LaFe2Pb (P63/mmc) | PBEsol (remark: without LO-TO splitting) | top optical phonon 232 cm⁻¹
tetragonal V2Ru3 (I4/mmm, no. 139) | MACE-MPA-0 (machine-learned potential) (remark: without LO-TO splitting) | top optical phonon 272 cm⁻¹
trigonal InAl3N3Sb (P3m1, no. 156) | SevenNet-0 (machine-learned potential) (remark: doubtful: it includes the strain energy of another functional's geometry) | energy of formation -0.9 eV per atom
tetragonal Gd4BiSbO4 (P4/mmm, no. 123) | r2SCAN | transverse speed of sound in a polycrystal 2.049 km/s | elastic Debye temperature 248.6 K
cubic SrPb3 (Pm-3m, no. 221) | GW (G0W0 from PBE) (remark: doubtful) | density of states within about 0.2 eV of the Fermi level 0.466 states/eV per atom | mean Fermi velocity 3.892 10⁵ m/s
trigonal Ta3Nb2CrC6 (P3m1, no. 156), -4.5% axial strain in the [1-100] direction | PBEsol+SOC | computed band gap 0.0 eV
orthorhombic CuNCO (Cmcm, no. 63) | r2SCAN+rVV10 | volume 12 Å³ per atom
Rh3CuAl2 (P3m1) | HSE06 | computed band gap 0.0 eV
monoclinic PdGeS4 (P2/m, no. 10) | PBEsol+DMFT | computed band gap 0.5 eV
monoclinic Ag2SbGaSe4 (C2, no. 5) | r2SCAN | lattice constant a 8.617 Å | lattice constant b 12.01 Å | lattice constant c 6.093 Å | density 5.385 g/cm³ | mean distance to the nearest neighbour 2.529 Å
tetragonal Ga2Te5 (I4/m, no. 87), +1% axial strain in the [100] direction | mBJ (remark: doubtful) | mean electron mass 0.24 electron masses
orthorhombic Pd5AuCu8 (Amm2, no. 38), pressure: 5 GPa | r2SCAN | longest distance from Cu to its first shell of neighbours 2.831 Å | change in volume -2.694 %
hexagonal Gd2O3 (P6_3/mmc, no. 194) | PBEsol | volume 16 Å³ per atom [measured: Gd2O3 (Ia-3): volume 15.70 Å³/atom (diffraction)]
orthorhombic Tl2MnNiF7 (Imma, no. 74) | PBE+U | volume 16 Å³ per atom
orthorhombic SrIrIn2 (Cmcm, no. 63) | PBEsol | reflectance at 589 nm 49.45 % | refractive index at 589 nm 2.687 | extinction coefficient at 589 nm 2.769 | refractive index at 193 nm 1.234 | extinction coefficient at 193 nm 1.821
tetragonal LiAgAlInS4 (I-4, no. 82) | PET-OMat-S+D3(BJ) (machine-learned potential) | volume 21 Å³ per atom
hexagonal Ta6FeSb2 (P-62m, no. 189) | AM05 | volume 18 Å³ per atom
monoclinic WO3 (P21/c), +1% biaxial strain in the (010) plane | PBEsol | mean electron mass 0.37 electron masses [measured: unstrained WO3 (P21/c): electron mass 0.9 m_e (298 K, approximate value)]
tetragonal TiAu2Zn (P4/mmm, no. 123), same cell size and shape as TiAu2Al | r2SCAN (remark: without LO-TO splitting) | top optical phonon 216 cm⁻¹
Zn2ScPd3 (P4/mmm) | HSE06 | computed band gap 0.0 eV
orthorhombic Ti3VRu2Si4 (Amm2, no. 38), -1.5% axial strain in the [010] direction | r2SCAN | computed band gap 0.0 eV
monoclinic C4H9PO4Se (Pc, no. 7) | r2SCAN+D3(BJ) | volume 11 Å³ per atom
cubic Li3GaN2 (Ia-3, no. 206), (110)-plane biaxial strain: -3%, cell clamped out of plane | DD-RSH-CAM+SOC | computed smallest direct gap 4.558 eV [measured: unstrained Li3GaN2 (Ia-3): optical gap 4.15 eV (optical absorbance)]
hexagonal TaCu5 (P-62m, no. 189), +3% axial strain in the [0001] direction | WC | computed band gap 0.0 eV
COS (R3m) | r2SCAN+D3(BJ) | hole mass (harmonic mean over directions) 3.583 m_e | shear modulus (Hill average) 3.98 GPa | Young's modulus (Hill average) 10.01 GPa | elastic constant C11 10.97 GPa | elastic constant C12 4.67 GPa
monoclinic CaCoF5 (C2/m, no. 12), (001) biaxial strain, ε = -1% | HSE06 | computed smallest direct gap 4.497 eV | largest spin moment on one atom 3.301 μB | energy relative to the unstrained cell 2.502 meV/atom | mean in-plane stress, positive in tension -2.322 GPa
trigonal Ba3SSe2 (P-3m1, no. 164), (11-20) biaxial strain, ε = -1% | HSE06 | computed smallest direct gap 3.081 eV | energy relative to the unstrained cell 1.348 meV/atom | mean in-plane stress, positive in tension -0.804 GPa
Hf2Nb2B3 (C2/m), -1% biaxial strain in the (001) plane | PET-OMAD-S (machine-learned potential) | volume 14 Å³ per atom
tetragonal CuInTe2 (I-42d, no. 122) | SCAN | volume 30 Å³ per atom [measured: volume 29.33 Å³/atom (diffraction)]
monoclinic ScAg3As2O8 (C2/m, no. 12) | HSE06 | lattice constant a 9.103 Å | lattice constant b 5.784 Å | lattice constant c 7.254 Å | density 5.635 g/cm³ | mean distance to the nearest neighbour 1.842 Å | β of the conventional cell 94.11 °
monoclinic Pt2AgNiSi4 (Pm, no. 6) | BLYP | computed band gap 0.0 eV
orthorhombic TaMoRh8 (Cmmm, no. 65) | PBEsol | density of states within about 0.2 eV of the Fermi level 1.097 states/eV per atom